First-principles data

* t-ZrO₂ (100) surface, 3.6 Å film: DFT-PBEsol average nearest-neighbor distance 1.980 Å, film thickness (nucleus to nucleus) 1.884 Å, closest atom–atom distance 1.980 Å
* half-Heusler ScNiSb (F-43m), (110) surface, 8.5 Å film: DFT-PBEsol E_surf 1.59 J m⁻²
* Ir₂PtCu₂Al₃ (Cmm2), substitutional Mn on the Pt site, 1 in 4: DFT-PBE ΔE_sub 0.43 eV
* Pt₄TeS₃Se₄ (P3), neutral Se monovacancy (site 1 of 2), 36-atom cell, from the pure elements: DFT-PBEsol (remark: doubtful) energy of formation 1.95 eV
* Zn5S2Te3 (R3m), (11-20) surface, 6.1 Å film: DFT-PBEsol ionization energy 5.48 eV
* In₂AlAs₂Sb (010) surface (Imm2), 8.6 Å film: HSE06@PBE (remark: doubtful: the k-points may have missed a band edge, or a crossing of bands) calculated bandgap energy 1.26 eV
* CsScF₄ (100) surface (I4̄m2), 12.2 Å film: DFT-PBE calculated bandgap energy 5.49 eV
* SnSiC₂ (P4̄m2): MACE-MPA-0+D3(BJ) (machine-learned potential) bulk modulus 155 GPa
* alpha-quartz SiO2 (P3221), (0001) surface, 14.7 Å film: PBE+D3 ionization energy 8.39 eV [measured: SiO2 (amorphous): ionisation energy 9.4 eV]
* Li2BrCl (Imma), Se substituting for Br (site 1 of 2), 1 in 8: DFT-PBEsol ΔE_sub 2.91 eV
* α-MgH₂ (001) surface, 6.0 Å film: PBE+D3 calculated bandgap energy 3.56 eV
* ZrN (Immm): DFT-PBEsol average volume per atom 11.8 Å^3/atom [measured: ZrN (Fm-3m): volume 11.99 Å³/atom (diffraction)]
* InGaAlAs₃ (Imm2): DFT-PBE (remark: doubtful: the gap is so narrow that the bands may be inverted) direction-averaged hole mass mh (harmonic mean) 0.059 m₀
* Pt₂Sn₃ (P6₃/mmc), neutral Sn monovacancy (6-fold site), 30-atom cell, Pt-rich: MACE-MPA-0 (machine-learned potential) energy of formation 0.54 eV
* CdSiCS (112̄0) surface (P3m1), 8.3 Å film: AM05 E_vac − E_CBM 3.78 eV
* alpha-BeO (112̄0) surface, 8.1 Å film: DFT-PBEsol E_surf 1.58 J m⁻²
* 2H-GaAs (101̄0) surface, 10.4 Å film: PET-OMat-S+D3(BJ) (machine-learned potential) E_surf 0.72 J m⁻² [measured: GaAs (F-43m): surface energy 0.87 J/m² ((110) face, fracture energy, fracture experiments)]
* TlSe-type TlInSe₂, substitutional Sn on the In site, 1 in 8: revTPSS (remark: doubtful: it includes the strain energy of another functional's geometry) ΔE_sub 0.87 eV
* FeNi₂ (110) surface (I4/mmm), 8.9 Å film: DFT-PBE calculated bandgap energy 0.00 eV
* Pd3Ni4Ge4Si (Fmm2), Zn substituting for Pd (site 1 of 2), 1 in 6: DFT-r2SCAN D(E) averaged from about 0.4 eV below to about 0.4 eV above EF 0.436 states/eV per atom
* Al₅P₄As (100) surface (Imm2), 3.9 Å film: PBE+D3(BJ) (remark: doubtful: it includes the strain energy of another functional's geometry) E_surf 0.92 J m⁻²
* lacunar spinel GaNb₄Se₈: DFT-PBEsol average volume per atom 21.4 Å^3/atom [measured: volume 21.76 Å³/atom (diffraction)]
* GeSi₅N₈ (I4̄), neutral N monovacancy (next to 1 Ge and 2 Si), 28-atom cell: HSE06@PBE calculated largest Eg near the Fermi energy 1.711 eV, calculated energy separation between the highest filled and lowest empty states 1.020 eV, net spin magnetic moment per cell 1 Bohr magnetons, maximum site-projected spin moment 0.168 Bohr magnetons
* Ca₃Hf₃Sn₂C₂ (P4̄m2): optB88-vdW (remark: doubtful: it includes the strain energy of another functional's geometry) formation energy per atom -0.41 eV atom⁻¹